First-principles data

Within r2SCAN+U, Be2MnO3 [Cmc2_1, #36] is found to have an E_form of -2.65 eV atom⁻¹. ILaOs [P-3m1, #164] was studied in r2SCAN+rVV10, where its E_form equals -0.90 eV atom⁻¹. Within r2SCAN+rVV10, Cl6K2LiRh [Fm-3m, #225] is found to have an E_form of -1.71 eV atom⁻¹. AsHLiY [P-6m2, #187] was studied in GGA-PBE, where its E_form equals -0.97 eV atom⁻¹. YOsP [Pnma] was studied in r²SCAN, where its E_form equals -0.93 eV atom⁻¹. Within r²SCAN, BeNa2O12Si5 [I-4, #82] is found to have an E_form of -2.89 eV atom⁻¹. Within r2SCAN+rVV10, CdO5SbTl3 [P-1, #2] is found to have an E_form of -1.18 eV atom⁻¹. CuIrMo2Ti4 [P4/mmm, #123] was studied in r²SCAN, where its E_form equals -0.41 eV atom⁻¹. Within HSEsol, Cs3Cd2ZnAs3 [P-62m] is found to have an E_form of -0.48 eV atom⁻¹. Within r²SCAN, GdHgCd2 [Cmcm] is found to have an E_form of -0.36 eV atom⁻¹. tricesium arsenide (Cs3As) [Pm-3m, #221] was studied in r2SCAN+rVV10, where its E_form equals -0.29 eV atom⁻¹. Within r²SCAN, Ba2Fe3O8Sr2 [I4/mmm, #139] is found to have an E_form of -2.42 eV atom⁻¹. tetragonal silicon(IV) sulfide was studied in r2SCANh, where its E_form equals -0.76 eV atom⁻¹. When SiS2 (Ibam) is measured, the formation enthalpy is -250 kJ/mol (298 K, thermochemical tables). Within r²SCAN, Li2NbAs2 [P-3m1] is found to have an E_form of -0.64 eV atom⁻¹. AgHgO2Rb [C2/c, #15] (spin-restricted) was studied in r2SCAN+rVV10, where its E_form equals -0.77 eV atom⁻¹. Within r2SCAN+rVV10, Ca2GdNaTe4 [I4/mmm, #139] is found to have an E_form of -1.72 eV atom⁻¹. Within r²SCAN, Ag3BaP3Sr2 [P6_3/mmc, #194] is found to have an E_form of -0.89 eV atom⁻¹. YZnSn2 [P4/nmm] was studied in r²SCAN, where its E_form equals -0.48 eV atom⁻¹. CsCuPRb [Ama2, #40] was studied in r²SCAN, where its E_form equals -0.39 eV atom⁻¹. Hg2Se4Sn [I-42m, #121] was studied in r2SCAN+rVV10, where its E_form equals -0.31 eV atom⁻¹. Mn2O4V [Imma, #74] was studied in r2SCAN+U, where its E_form equals -2.23 eV atom⁻¹. Ge2RhU [Immm, #71] was studied in r²SCAN, where its E_form equals -0.64 eV atom⁻¹. Within r2SCAN+U, Fe2O4Tl [Fd-3m, #227] is found to have an E_form of -1.32 eV atom⁻¹. Ba3F10Sr2 [R-3m, #166] was studied in r²SCAN, where its E_form equals -4.19 eV atom⁻¹. Within vdW-DF3-opt2, LaLuSe3 [Cmcm, #63] is found to have an E_form of -1.97 eV atom⁻¹. Within r2SCAN+U, LiAgV2Cl6 [R3] is found to have an E_form of -1.49 eV atom⁻¹. Within r²SCAN, AuBaC3N3 [P2_1/m, #11] is found to have an E_form of -0.25 eV atom⁻¹. Within r²SCAN, B10C3Gd2Hf5 [Cmmm, #65] is found to have an E_form of -0.80 eV atom⁻¹. Within r²SCAN, LuU2SbO4 [P4/mmm] is found to have an E_form of -3.05 eV atom⁻¹. CsTcBr3 [Pm-3m] was studied in r2SCAN+rVV10, where its E_form equals -0.99 eV atom⁻¹. LaNaSr2Te4 [Cmmm, #65] was studied in r²SCAN, where its E_form equals -1.82 eV atom⁻¹. NiPdTi2 [Pmmn, #59] was studied in r²SCAN, where its E_form equals -0.42 eV atom⁻¹.